HSE06 hybrid DFT predicts that ilmenite cobalt titanate has a largest atomic spin magnetic moment of 2.600 Bohr magnetons. Experimentally, it has an ordered moment of 3.08 μB (ilmenite, for Co, 1.5 K, neutron powder diffraction).
rSCAN predicts that a neutral Ca-on-Li antisite defect in lithium calcium silicate (space group I4̄2m) (32-site supercell) has a net magnetic moment of the simulation cell (spin only) of 1 Bohr magnetons and a largest atomic spin magnetic moment of 0.217 Bohr magnetons.
r2SCAN meta-GGA gives MoWMgCaO₈ (space group I4̄) (remark: doubtful: it includes the strain energy of another functional's geometry) a mixing energy relative to Ca₂WMoO₈ and Mg₂WMoO₈ in the C2 structure of 41.05 meV per atom.
DFT (PBE) predicts that Zr at the Ti position in NbTa₂TiC₄ (space group R3m) (1/4 substitution) has a DOS near E_F (about ±0.4 eV) of 0.326 states/eV per atom.
optB88-vdW gives the (110) surface plane of AlCoRhTi (space group P4mm) (8.5 Å thick film) (remark: doubtful: it includes the strain energy of another functional's geometry) a surface energy γ of 1.74 J m-2.
DFT (PBE) predicts that the (010) surface plane of BeLiBO₃ (space group P1̄) (11.9 Å thick film) has a computed minimum direct energy gap of 4.784 eV.
DFT (PBE) predicts that ordered Mo₀.₂₅W₀.₇₅GeSi (space group I4mm) has a DOS near E_F (about ±0.4 eV) of 0.202 states/eV per atom.
DFT (PBE) predicts that the (101̄0) surface plane of WHfN₂ (space group P3̄m1) (7.6 Å thick film) has a DOS near E_F (about ±0.2 eV) of 0.281 states/eV per atom.
DFT (PBE) predicts that the (010) surface plane of Al₃YN₄ (space group Cm) (8.2 Å thick film) has a computed minimum direct energy gap of 1.957 eV.
DFT (PBE) gives Cl at the O position (site 2 of 2) in a sheet of molybdenum dibromide dioxide (x_Cl = 25%) a valence band maximum below the vacuum level of 5.75 eV.
DFT (PBEsol) predicts that Cd substituting for Al (site 1 of 2) in Ga3AlAs4 (space group Cm) (1 in 4) has an a of 13.28 angstrom, a b lattice parameter of 7.997 angstrom, a unit-cell edge length c of 9.652 angstrom, a ⟨d⟩ from the doped site to its 4 NNs of 2.576 angstrom and a per-atom volume change ΔV/V_0 of 0.978 %.
DFT (PBE) predicts that the (100) surface of GaAl4P5 (space group Imm2) (3.9 Å film) has a computed minimum direct energy gap of 2.279 eV.
MEAM (force field) predicts that the (111) surface plane of CoAl₃ (space group Pm3̄m) (10.8 Å thick film) has a surface energy γ of 1.15 J m-2.
revPBE predicts that SnPb3S4 (space group Pm-3m) (remark: doubtful: it includes the strain energy of another functional's geometry) has a mixing energy relative to PbS and SnS in the Fm3̄m structure of 4.934 meV per atom.
WC gives F at the B position in ReTi₂B₂ (space group P4/mbm) (x_F = 25%) a DOS near E_F (about ±0.4 eV) of 0.318 states/eV per atom.
r2SCAN meta-GGA predicts that the (110) surface of W2Mo (space group Cmme) (3.8 Å film) has a work function of 4.17 eV.
r2SCAN meta-GGA gives the (110) surface plane of Al₂CuCo (space group P4/mmm) (12.2 Å thick film) (remark: doubtful: it includes the strain energy of another functional's geometry) a surface energy γ of 1.77 J m-2.
vdW-DF-cx gives the (110) surface of FePtNi2 (space group Pmmm) (6.2 Å film) a DOS near E_F (about ±0.2 eV) of 1.056 states/eV per atom, a DOS spin polarization near E_F of -62.80 % and a largest atomic spin magnetic moment of 3.025 Bohr magnetons.
HSE06@PBE gives Zn₂MgTe₃ (space group Imm2) a computed minimum direct energy gap of 2.367 eV.
DFT (PBEsol) predicts that Al at the Sn position in ordered Sn₀.₂₅Ge₀.₅Si₀.₂₅O₂ (space group C2/m) (1/4 substitution) has an energy of substitution of -2.47 eV.
SevenNet-l3i5 (machine-learned potential) predicts that a neutral Ta vacancy (site 2 of 2) in Ta₂ScYO₈ (space group P2) (24-atom supercell, referenced to the pure elements) has a formation energy E_f of 16.92 eV.
DFT (PBEsol) predicts that a sheet of GaIn₂Se₂S has a conduction band minimum below the vacuum level of 4.28 eV.
revPBE+D3(BJ) predicts that P at the S position in ordered CdS₀.₅Se₀.₅ (space group P3m1) (1/9 substitution) (remark: doubtful: it includes the strain energy of another functional's geometry) has an energy of substitution of 2.64 eV.
RPBE predicts that Cu at the Fe position (next to 8 Co and 4 Pt) in Pt₃Co₃Fe₂ (space group P4̄m2) (x_Cu = 25%) has a DOS near E_F (about ±0.4 eV) of 0.932 states/eV per atom, a DOS spin polarization near E_F of -47.43 %, a net magnetic moment of the simulation cell (spin only) of 21.44 Bohr magnetons and a largest atomic spin magnetic moment of 2.933 Bohr magnetons.
DFT-LDA gives the (100) surface plane of NbTiO₄ (space group P4̄2₁m) (7.0 Å thick film) (remark: doubtful) a DOS near E_F (about ±0.2 eV) of 0.230 states/eV per atom.
PET-OMat-S+D3(BJ) (machine-learned potential) gives K2AlInTe4 (space group I-42m) a polycrystalline transverse sound velocity of 1.630 km/s and a Debye temperature derived from elastic moduli of 169.3 K.
vdW-DF-cx gives Na₄BrF₃ (space group Pm3̄m) (remark: doubtful: the cell and its end members may not have kept one structure) a mixing energy relative to NaF and NaBr in the Fm3̄m structure of 202.1 meV per atom.
DFT (PBEsol) predicts that a neutral Hf vacancy (next to 4 C and 2 N) in Hf₄C₃N (space group Pm3̄m) (32-site supercell) has a mean outward relaxation of the nearest neighbours around the defect of 0.098 angstrom and a maximum host-atom displacement of 0.119 angstrom.
revPBE gives a (010) film of zirconium monosilicide (ca. 10 Å thick, outermost zirconium exchanged for hafnium) a work function of 3.42 eV.
DFT (PBE) gives the (112̄0) surface plane of dimolybdenum nitride (space group R3̄m) (5.8 Å thick film) a mean nearest-neighbour (NN) spacing of 2.014 angstrom, a film thickness (nucleus to nucleus) of 4.511 angstrom and a minimum atomic pair distance r_min of 1.951 angstrom.
HSE06@PBE gives Ga₂In₄Se₃S₃ (space group Cm) a computed band gap of 1.81 eV.
PBE+D3(BJ) gives a sheet of ordered GaTe₀.₅Se₀.₅ (space group R3m) (4 layers thick) a computed minimum direct energy gap of 0.401 eV. Experiment gives GaTe0.5Se0.5 (alloy, monoclinic, C2/m) a band gap of 1.8 eV (nanostructure, photoluminescence).